Computed values

CaZrBi2 in R-3m, +1.2% uniaxial strain along [1-100] / PET-OMat-S (machine-learned potential) (remark: without LO-TO splitting) / highest phonon wavenumber at q = 0 (without LO–TO splitting) 172 cm⁻¹
Ruddlesden-Popper Ba2SnO4 in I4/mmm / r²SCAN (remark: without LO-TO splitting) / highest phonon wavenumber at q = 0 (without LO–TO splitting) 613 cm⁻¹
tetradymite-type Sb2SeTe2 in R-3m, +2.25% shear strain between [1-100] and [0001] / rVV10 (remark: without LO-TO splitting) / highest phonon wavenumber at q = 0 (without LO–TO splitting) 168 cm⁻¹ [observed: unstrained Sb2SeTe2 (rhombohedral tetradymite-type, R-3m): highest zone-centre phonon = 168 cm⁻¹ (300 K, polarised micro-Raman)]
MgCdSeTe in R3m / PBEsol (remark: without LO-TO splitting) / highest phonon wavenumber at q = 0 (without LO–TO splitting) 245 cm⁻¹
Na2PtSe2 in Cmc2_1, +1.2% axial strain in the [010] direction / PET-MAD-S 1.6 (machine-learned potential) (remark: without LO-TO splitting) / highest phonon wavenumber at q = 0 (without LO–TO splitting) 226 cm⁻¹
Cs2WBr6 in Fm-3m / PBEsol (remark: without LO-TO splitting) / highest phonon wavenumber at q = 0 (without LO–TO splitting) 210 cm⁻¹
MnCo2Ge in Fm-3m, +0.8% uniaxial strain along [111] / MACE-MPA-0 (machine-learned potential) (remark: without LO-TO splitting) / highest phonon wavenumber at q = 0 (without LO–TO splitting) 232 cm⁻¹
Ba2SnGe in Amm2, +2.25% biaxial strain in the (001) plane / PBEsol (remark: without LO-TO splitting) / highest phonon wavenumber at q = 0 (without LO–TO splitting) 159 cm⁻¹
CaSc2SnO6 in R3 / SevenNet-0 (machine-learned potential) (remark: without LO-TO splitting) / highest phonon wavenumber at q = 0 (without LO–TO splitting) 619 cm⁻¹
CrMn2Ga in Fm-3m, -1.2% biaxial strain parallel to (001) / PBEsol (remark: doubtful; without LO-TO splitting) / highest phonon wavenumber at q = 0 (without LO–TO splitting) 289 cm⁻¹
Pb7Sn3 in C2/m, -1% biaxial strain parallel to (001) / PBEsol (remark: without LO-TO splitting) / highest phonon wavenumber at q = 0 (without LO–TO splitting) 85 cm⁻¹
MnFeAuAl3 in I4/mmm / PBEsol (remark: without LO-TO splitting) / highest phonon wavenumber at q = 0 (without LO–TO splitting) 378 cm⁻¹
Hf2IrAl3 in R-3m / MACE-MPA-0 (machine-learned potential) (remark: without LO-TO splitting) / highest phonon wavenumber at q = 0 (without LO–TO splitting) 390 cm⁻¹
AgBi3O6 in P2/m / PBEsol (remark: without LO-TO splitting) / highest phonon wavenumber at q = 0 (without LO–TO splitting) 572 cm⁻¹
Mg4RhAu in P4/mmm / PET-OMAD-S (machine-learned potential) (remark: without LO-TO splitting) / highest phonon wavenumber at q = 0 (without LO–TO splitting) 338 cm⁻¹
InOCl in Pmmn / r²SCAN+D3(BJ) (remark: without LO-TO splitting) / highest phonon wavenumber at q = 0 (without LO–TO splitting) 641 cm⁻¹
PbSi3 in P3m1 / r²SCAN (remark: without LO-TO splitting) / highest phonon wavenumber at q = 0 (without LO–TO splitting) 450 cm⁻¹
SrCaSc4O8 in F-43m, +2.25% equibiaxial strain in (110), other strain components zero / rigid-ion Morse (force field) (remark: without LO-TO splitting) / highest phonon wavenumber at q = 0 (without LO–TO splitting) 750 cm⁻¹
CaAuLi in Imm2, at 6 GPa / r²SCAN (remark: without LO-TO splitting) / highest phonon wavenumber at q = 0 (without LO–TO splitting) 416 cm⁻¹
TiNi2Sn in Fm-3m / PBEsol (remark: without LO-TO splitting) / highest phonon wavenumber at q = 0 (without LO–TO splitting) 216 cm⁻¹
PtPbBiO6 in P312, +2.4% equibiaxial strain in (0001), other strain components zero / PBEsol (remark: without LO-TO splitting) / highest phonon wavenumber at q = 0 (without LO–TO splitting) 542 cm⁻¹
BaAs2P in C2/m / LDA (remark: without LO-TO splitting) / highest phonon wavenumber at q = 0 (without LO–TO splitting) 425 cm⁻¹
TaCoRh in C2/m, -1.5% biaxial strain parallel to (001) / PBEsol (remark: without LO-TO splitting) / highest phonon wavenumber at q = 0 (without LO–TO splitting) 253 cm⁻¹
1T-TiS2, +2% [11-20] uniaxial strain, lateral dimensions fixed / GFN1-xTB (tight binding) (remark: doubtful: it relaxed to a cell whose proportions differ from the given one's by over 8%; without LO-TO splitting) / highest phonon wavenumber at q = 0 (without LO–TO splitting) 307 cm⁻¹